DFT results

HSE06 predicts that cesium hexafluorogermanate (Fm-3m, #225) has a theoretical least direct gap of 8.74 eV.
HSE06 gives Tl2Ge2SiO5 (C2) a theoretical least direct gap of 2.31 eV, a density of 5.61 g/cm³ and an energy above competing phases of 125 meV/atom.
HSE06 gives Be3SrO4 (P-62c, #190) a theoretical least direct gap of 5.72 eV.
HSE06 predicts that Ga2Se2S (Cc, #9) has a theoretical least direct gap of 2.70 eV.
r2SCAN gives cubic spinel zinc germanate a theoretical least direct gap of 2.21 eV. When Zn2GeO4 (R-3) is measured, the band gap is 4.9 eV (300 K).
HSE06 predicts that ScYO2Te (Cmcm, #63) has a theoretical least direct gap of 1.77 eV, a density of 5.50 g/cm³ and an energy above competing phases of 41 meV/atom.
HSE06 predicts that TlAsSe2 (P1, #1) has a theoretical least direct gap of 1.89 eV.
HSE06 predicts that ScAuO2 (R-3m, #166) has a theoretical least direct gap of 2.95 eV, a density of 8.23 g/cm³ and an energy above competing phases of 18 meV/atom.
HSE06 gives TaSe2Cl2 (P-1, #2) a theoretical least direct gap of 1.71 eV.
HSE06 predicts that TlTmTe2 (R-3m) (remark: 4f levels left out) has a theoretical least direct gap of 2.05 eV.
r2SCAN predicts that thorium oxysulfide (P4/nmm, #129) has a theoretical least direct gap of 1.53 eV. Measurements on it find an optical gap of 2.22 eV (at an unstated temperature, by optical absorption, on a single crystal).
HSE06 gives Lu9Na5K4O18 (P31m, #157) a theoretical least direct gap of 5.45 eV.